Simulation summary

r2SCAN meta-GGA predicts that Ti2Mo2N3 [I4/mmm] has a theoretical density of 7.289 g/cm³, a nearest-neighbor distance averaged over all atoms of 2.094 Å, a lattice parameter along the a axis of 4.236 Å, a lattice parameter c of 8.369 Å and an average nearest-neighbor distance at the 4-coordinate Mo site of 2.105 Å.
r2SCAN meta-GGA predicts that cubic SiZn2 [Fm-3m] has a theoretical density of 5.302 g/cm³, a nearest-neighbor distance averaged over all atoms of 2.528 Å, a lattice parameter along the a axis of 5.838 Å and an average nearest-neighbor distance at the 4-coordinate Zn site of 2.528 Å.
DFT (PBEsol) predicts that tetragonal La2Mn3Si4Zn [P-4m2] has a theoretical density of 6.079 g/cm³, a nearest-neighbor distance averaged over all atoms of 2.554 Å, a lattice parameter along the a axis of 4.036 Å, a lattice parameter c of 10.40 Å and an average nearest-neighbor distance at the 5-coordinate Si site of 2.442 Å.
DFT (PBEsol) gives Nb3CrAl2B2 [P3m1] a theoretical density of 5.976 g/cm³, a nearest-neighbor distance averaged over all atoms of 2.305 Å, a lattice parameter along the a axis of 3.109 Å, a lattice parameter c of 13.49 Å and an average nearest-neighbor distance at the 6-coordinate B site of 2.171 Å.
r2SCAN+rVV10 predicts that monoclinic PtSe2 [P21/c] has a theoretical density of 8.690 g/cm³, a nearest-neighbor distance averaged over all atoms of 2.427 Å, a lattice parameter along the a axis of 4.199 Å, a unit cell dimension b of 5.678 Å, a lattice parameter c of 5.861 Å and a β angle of the conventional unit cell of 105.1 deg. In experiments on PtSe2 (P-3m1), the density is 9.53 g/cm³.
r2SCAN meta-GGA gives hexagonal CIn2Mo2 [P63/mmc] a theoretical density of 8.633 g/cm³, a nearest-neighbor distance averaged over all atoms of 2.409 Å, a lattice parameter along the a axis of 3.160 Å, a lattice parameter c of 19.28 Å and an average nearest-neighbor distance at the 10-coordinate In site of 3.059 Å.
HSE06 hybrid DFT predicts that pyrite-type N2Si ((001) biaxial strain, ε = -2.4%) has a theoretical density of 4.491 g/cm³, a nearest-neighbor distance averaged over all atoms of 1.575 Å, a shortest N–neighbor distance in the first coordination shell of 1.442 Å, a maximum distance from N to its first-shell neighbors of 1.442 Å and a strain perpendicular to the (001) plane of 0.905 %.
DFT (PBEsol) predicts that rhombohedral F2HNa [R-3m] has a theoretical density of 2.160 g/cm³, a nearest-neighbor distance averaged over all atoms of 1.435 Å, a lattice parameter along the a axis of 3.463 Å, a lattice parameter c of 13.77 Å and an average nearest-neighbor distance at the 6-coordinate Na site of 2.307 Å. In the lab, F2HNa (R-3m) shows a density of 2.14 g/cm³ and a = 3.474, c = 13.75 Å (diffraction).
r2SCAN meta-GGA predicts that monoclinic CoNb2Ru5Ta2 [C2/m] has a theoretical density of 12.29 g/cm³ and a nearest-neighbor distance averaged over all atoms of 2.602 Å.
r2SCAN meta-GGA predicts that zinc-blende AlP has a theoretical density of 2.341 g/cm³, a nearest-neighbor distance averaged over all atoms of 2.372 Å, a lattice parameter along the a axis of 5.479 Å and an average nearest-neighbor distance at the 4-coordinate P site of 2.372 Å. Experiment gives it a density of 2.4 g/cm³ (cubic, 300 K) and a = 5.463 Å (zincblende, 300 K).
r2SCAN meta-GGA predicts that monoclinic AuHf4Pd3 [Pm] has a theoretical density of 13.55 g/cm³, a nearest-neighbor distance averaged over all atoms of 2.778 Å, a lattice parameter along the a axis of 5.462 Å, a unit cell dimension b of 4.401 Å, a lattice parameter c of 6.272 Å and a β angle of the conventional unit cell of 90.14 deg.
r2SCAN meta-GGA predicts that rhombohedral Al2BGa2Sb5 [R3m] has a theoretical density of 4.988 g/cm³, a nearest-neighbor distance averaged over all atoms of 2.548 Å, a lattice parameter along the a axis of 4.239 Å, a lattice parameter c of 52.18 Å and a mean first-shell distance ⟨R⟩ for the Sb site of 2.599 Å.
DFT (PBEsol) predicts that trigonal Li3Sb2Y [P-3m1] has a theoretical density of 4.750 g/cm³, a nearest-neighbor distance averaged over all atoms of 2.784 Å, a lattice parameter along the a axis of 4.497 Å, a lattice parameter c of 7.052 Å and an average nearest-neighbor distance at the 14-coordinate Y site of 3.377 Å.
r2SCAN meta-GGA gives trigonal ordered Al0.5Ga0.5N [P3m1] (P3m1 ordered phase, 12% dissimilar pairs) a theoretical density of 4.745 g/cm³, a nearest-neighbor distance averaged over all atoms of 1.910 Å, a lattice parameter along the a axis of 3.147 Å and a lattice parameter c of 20.36 Å.
DFT (PBEsol) predicts that tetragonal FeIr4La2Pb3 [P-4m2] has a theoretical density of 13.32 g/cm³, a nearest-neighbor distance averaged over all atoms of 2.780 Å, a lattice parameter along the a axis of 4.333 Å, a lattice parameter c of 11.44 Å and a mean first-shell distance ⟨R⟩ for the Pb site of 2.658 Å.
DFT (PBEsol) gives BaTeH6 [C2] a theoretical density of 4.221 g/cm³, a nearest-neighbor distance averaged over all atoms of 2.038 Å, a lattice parameter along the a axis of 6.597 Å, a unit cell dimension b of 7.043 Å, a lattice parameter c of 4.598 Å and a β angle of the conventional unit cell of 93.75 deg.